Computed values

compound  space group  system  theory  result  experimental value
SnO₂  P4₂/nmc  -  HSE06 hybrid DFT  a-axis lattice constant 3.535 angstrom; c 5.454 angstrom; mass density 7.342 g/cm^3; mean NN distance 2.006 angstrom; average distance d_avg from Sn to the 4 nearest atoms 2.006 angstrom  SnO2 (P42/mnm): density = 7 g/cm³ (288 to 298 K)
MnRhCoGe  F4̄3m  substitutional palladium impurity at the rhodium site, 1 of 8 replaced  GGA-PBEsol  a-axis lattice constant 5.858 angstrom; avg. dopant–NN distance (8 neighbors) 2.560 angstrom; relative change in volume per atom 0.570 %  -
SnGe  C2/m  -  r2SCAN meta-GGA  a-axis lattice constant 14.30 angstrom; lattice constant b 4.334 angstrom; c 7.518 angstrom; mass density 5.532 g/cm^3; mean NN distance 2.562 angstrom; cell angle beta (conventional cell) 99.69 degrees  -
LiBaBO₃  P2₁/c  substitutional zinc impurity at the boron site, 1 of 8 replaced  HSE06 hybrid DFT  a-axis lattice constant 6.576 angstrom; lattice constant b 7.176 angstrom; c 7.496 angstrom; avg. dopant–NN distance (3 neighbors) 1.794 angstrom; relative change in volume per atom 2.780 %  -
Sc₄Ru₇Ge₆  Im3̄m  substitutional silicon impurity at the germanium site, 1 of 12 replaced  r2SCAN meta-GGA  a-axis lattice constant 8.100 angstrom; avg. dopant–NN distance (5 neighbors) 2.473 angstrom; relative change in volume per atom -0.377 %  -
In3Ga5P8  Cm  Si substituting for Ga (site 2 of 5), 1 in 15  r2SCAN meta-GGA  a-axis lattice constant 6.904 angstrom; lattice constant b 3.977 angstrom; c 26.05 angstrom; avg. dopant–NN distance (4 neighbors) 2.314 angstrom; relative change in volume per atom -0.019 %  -
orthorhombic LaInO₃  Pnma  substitutional phosphorus impurity at the oxygen site (4-fold site), 1 of 24 replaced  HSE06 hybrid DFT  a-axis lattice constant 5.942 angstrom; lattice constant b 8.447 angstrom; c 5.770 angstrom; avg. dopant–NN distance (4 neighbors) 2.637 angstrom; relative change in volume per atom 3.462 %  -
Mo₇CrN₈  P3m1  -  r2SCAN meta-GGA  a-axis lattice constant 5.706 angstrom; c 5.576 angstrom  -
FeCo2Ga  Fm-3m  W substituting for Ga, 1 in 8  r2SCAN meta-GGA  a-axis lattice constant 5.702 angstrom; avg. dopant–NN distance (8 neighbors) 2.455 angstrom; relative change in volume per atom 1.626 %  -
Bi-I  -  -  r2SCAN meta-GGA  a-axis lattice constant 4.530 angstrom; c 12.43 angstrom; mass density 9.422 g/cm^3; mean NN distance 3.071 angstrom; average distance d_avg from Bi to the 6 nearest atoms 3.357 angstrom  a = 4.55, c = 11.86 Å (trigonal), density = 9.8 g/cm³ (A7, 293 K)
delafossite AgAlO₂  R3̄m  substitutional chromium impurity at the silver site, dopant: Cr, 7.69%  r2SCAN meta-GGA  a-axis lattice constant 2.879 angstrom; c 18.36 angstrom; avg. dopant–NN distance (2 neighbors) 2.029 angstrom; relative change in volume per atom -0.246 %  -
NbPd5Al  P4/mmm  Zn substituting for Pd (11-fold site), 1 in 20  r2SCAN meta-GGA  a-axis lattice constant 3.977 angstrom; c 6.905 angstrom; avg. dopant–NN distance (11 neighbors) 2.746 angstrom; relative change in volume per atom 0.232 %  -
Cu₂Al₃  P3̄m1  -  r2SCAN meta-GGA  a-axis lattice constant 4.100 angstrom; c 4.994 angstrom  a = 4.106, c = 5.094 Å (powder)
Sr₂SeI₂  C2/m  -  r²SCAN+D3(BJ)  a-axis lattice constant 7.904 angstrom; lattice constant b 4.564 angstrom; c 10.77 angstrom; mass density 4.342 g/cm^3; mean NN distance 3.201 angstrom; average distance d_avg from Se to the 6 nearest atoms 3.169 angstrom  -
BaAl₄S₇  P1  -  HSE06 hybrid DFT  a-axis lattice constant 5.915 angstrom; lattice constant b 6.260 angstrom; c 14.98 angstrom  -
NpCo₂  Fd3̄m  substitutional lanthanum impurity at the neptunium site, dopant: La, 25%  GGA-PBEsol  a-axis lattice constant 6.892 angstrom; avg. dopant–NN distance (16 neighbors) 2.934 angstrom; relative change in volume per atom 4.140 %  -